Computed values

According to DFT (r2SCAN), an isolated Pb solute atom in monoclinic Zr$_{8}$C$_{3}$N$_{4}$ (#12) has an enthalpy of solution of Pb of 5.40 eV, a dissolution energy of lead at saturation of 5.94 eV and a ΔV per Pb atom of 7.7 Å3.

According to PET-MAD, on structures that it relaxed and DFT didn't, the (0 0 1) surface plane of tetragonal barium niobium oxide BaNb$_{7}$O$_{9}$ (#123) (remark: on the BaO side of (001), with the saddle 0.84 eV below the gas) has an E$_{a}$(H$_{2}$O(g) dissociative adsorption, MLIP//MLIP) of 0.00 eV.

According to DFT (PBEsol), the (1 0 0) surface plane of CsCl-type ruthenium monosilicide (#221) has a work function φ of 4.62 eV.

According to r2SCAN+rVV10, against HSE06's band edges, the point defect $\mathrm{Ag_{Mg}}$ in trigonal ordered Mg$_{0.8}$Cd$_{0.2}$Se (#156) has an acceptor level above the VBM of 0.80 eV and an ionisation energy of the defect's deepest level with respect to the closer band edge of 0.80 eV.

According to DFT (r2SCAN), Mg2ZnO3 (Immm) has a m*$_{DOS}$,e of 0.33 m₀, a hole DOS mass of 9.12 m₀, an electron effective mass in the lightest direction of 0.33 m₀, an electron effective mass in the heaviest direction of 0.33 m₀, a splitting between the spin-up and spin-down conduction band minima of 0.00 eV and a minimum VB1–VB2 splitting over states near the VBM of 0.21 eV.

According to r2SCAN+rVV10, rhombohedral gallium telluride Ga$_{7}$Te$_{10}$ (#155) has an average volume per atom of 31.4 Å3/atom. Measurements on Ga7Te10 (R32) find a volume of 31.10 Å³/atom (diffraction).

According to DFT (r2SCAN), the (10$\bar{1}$0) surface plane of rhombohedral magnesium metastannate (#155) has an E$_{surf}$ of 1.66 J/m2.

According to DFT (PBEsol), TiCr3Ge2C2 (P3m1) has a rigidity modulus of 101 GPa and an elastic modulus (E) of 261 GPa.

According to DFT (r2SCAN), the (211) surface of BaMg3Cd12Te16 (I-43m) has an E$_{surf}$ of 0.39 J/m2.

At the r2SCAN+rVV10 level, the (1 0 1) surface plane of orthorhombic BaC$_{2}$O$_{2}$N$_{4}$·3H$_{2}$O (#62) (remark: perhaps lowered by a distortion) shows an E$_{surf}$ of 0.26 J/m2.

According to DFT (r2SCAN), monoclinic copper magnesium niobium oxide CuMg$_{2}$Nb$_{2}$O$_{8}$ (#15) has a formation energy from the elements of -2.59 eV/atom.

At the DFT (r2SCAN) level, Mg14ZnAl (P-6m2) shows a magnetization M of 0.00 μB/atom.